Simulation summary

| compound | symmetry | system | experiment | functional | remark | highest optical phonon frequency at Γ [cm⁻¹] |
|---|---|---|---|---|---|---|
| monoclinic TiNbGe2Si2 | #5 | - | - | PET-OMAD-S (machine-learned potential) | without LO-TO splitting | 363 |
| TiSnSi2O8 | Pmmm | - | - | rigid-ion Morse (force field) | without LO-TO splitting | 975 |
| hexagonal LuSi2 | - | +0.5% equibiaxial strain in (0001) | - | MACE-MPA-0 (machine-learned potential) | without LO-TO splitting | 420 |
| rock-salt ScS | Fm-3m | +4.5% biaxial strain in the (111) plane, other dimensions held | - | PET-OMat-S (machine-learned potential) | without LO-TO splitting | 254 |
| Zn2SeTe | P3m1 | - | - | PW91 | without LO-TO splitting | 211 |
| 3R-MoSe2 | R3m | +1.5% biaxial strain in the (0001) plane | MoSe2 (2H, P63/mmc): highest zone-centre phonon 353 cm⁻¹ (few layers, film, 2 layers, 300 K, confocal Raman) | r²SCAN+rVV10 | without LO-TO splitting | 347 |
| rhombohedral Cd2SeTe | #160 | -2% equibiaxial strain in (0001) | - | PBE+D3(BJ) | without LO-TO splitting | 181 |
| rhombohedral KLiTa2O6 | #146 | +1.5% equibiaxial strain in (0001) | - | GGA-PBEsol | without LO-TO splitting | 935 |
| rhombohedral CdZrBi2 | #166 | - | - | PET-OMat-S (machine-learned potential) | without LO-TO splitting | 169 |
| Co3PdSi4 | R3 | - | - | GFN1-xTB (tight binding) | without LO-TO splitting | 381 |
| Fe2CoPtNi4 | Pmmm | - | - | EAM (force field) | without LO-TO splitting | 302 |
| hexagonal Hf6ReGa2 | #189 | - | - | PET-OMat-S (machine-learned potential) | without LO-TO splitting | 187 |
| orthorhombic BaMn2O3 | #65 | - | - | CHGNet 0.3.0 (machine-learned potential) | doubtful: it relaxed to a cell whose proportions differ from the given one's by over 8%; without LO-TO splitting | 402 |
| wurtzite GaP | P63mc | +5.4% shear strain between [0001] and [11-20] | unstrained GaP (F-43m): highest zone-centre phonon 364.2 cm⁻¹ (far-infrared ellipsometry) | r²SCAN | without LO-TO splitting | 374 |
| Cd2HgS3 | I-4m2 | +2% biaxial strain in the (001) plane, other dimensions held | - | PET-OMat-S+D3(BJ) (machine-learned potential) | without LO-TO splitting | 261 |
| rhombohedral YAlN2 | #166 | - | - | PET-MAD-S 1.6 (machine-learned potential) | without LO-TO splitting | 673 |
| monoclinic Y2TaNbO8 | #5 | under uniaxial strain of -1.5% in the [001] direction | - | GGA-PBEsol | without LO-TO splitting | 809 |
| tetragonal PbTiO3 | - | - | highest zone-centre phonon 626.8 cm⁻¹ (tetragonal perovskite, ceramic, 300 K, unpolarised Raman) | GGA-PBEsol | without LO-TO splitting | 656 |
| tetragonal TaRuCoAl | #99 | +1.5% equibiaxial strain in (001) | - | GGA-PBE | without LO-TO splitting | 367 |
| tetragonal MgScSe2I | #119 | at a pressure of 4.5 GPa | - | DFT-LDA | without LO-TO splitting | 349 |
| cubic NbN | - | at a pressure of 9 GPa | - | AM05 | without LO-TO splitting | 435 |
| hexagonal InBN2 | #187 | - | - | DFT-LDA | without LO-TO splitting | 939 |
| hexagonal WMoS4 | #187 | at a pressure of 1.5 GPa | - | PBE+D3(BJ) | without LO-TO splitting | 472 |
| tetragonal PtPd3Si4 | #99 | - | - | PET-OMat-S (machine-learned potential) | without LO-TO splitting | 377 |
| rhombohedral Ru4GeSi3 | #146 | - | - | MACE-MPA-0 (machine-learned potential) | without LO-TO splitting | 416 |
| trigonal Pd3P2S8 | #164 | - | highest zone-centre phonon 720 cm⁻¹ (Raman) | PBE+D3(BJ) | without LO-TO splitting | 701 |
| orthorhombic CoB | #63 | - | - | r²SCAN | without LO-TO splitting | 711 |
| orthorhombic WMoO6 | #35 | - | - | SevenNet-l3i5 (machine-learned potential) | without LO-TO splitting | 965 |
| tetragonal RuNi | #123 | cell parameters taken from RuIr | - | SevenNet-l3i5 (machine-learned potential) | without LO-TO splitting | 101 |
| rutile GeO2 | P42/mnm | - | highest zone-centre phonon 873 cm⁻¹ (rutile-type, 300 K, micro-Raman spectroscopy) | GGA-PBEsol | without LO-TO splitting | 817 |
| trigonal HgSe | #154 | - | HgSe (F-43m): highest zone-centre phonon 133 cm⁻¹ (90 K, Raman scattering) | GGA-PBE | without LO-TO splitting | 221 |
| tetragonal KScHf2O6 | #123 | - | - | SevenNet-0 (machine-learned potential) | without LO-TO splitting | 826 |